Formula  Symmetry  System  Functional  Result  lab value
ZrHfS4  R-3m  -  MACE-MPA-0 (machine-learned potential)  volume 18.3 Å3/atom  -
NaCl  P63/mmc  started as P-62m  GW (G0W0@PBE)  theoretical electronic band gap 7.15 eV  NaCl (Fm-3m): band gap 9.0 eV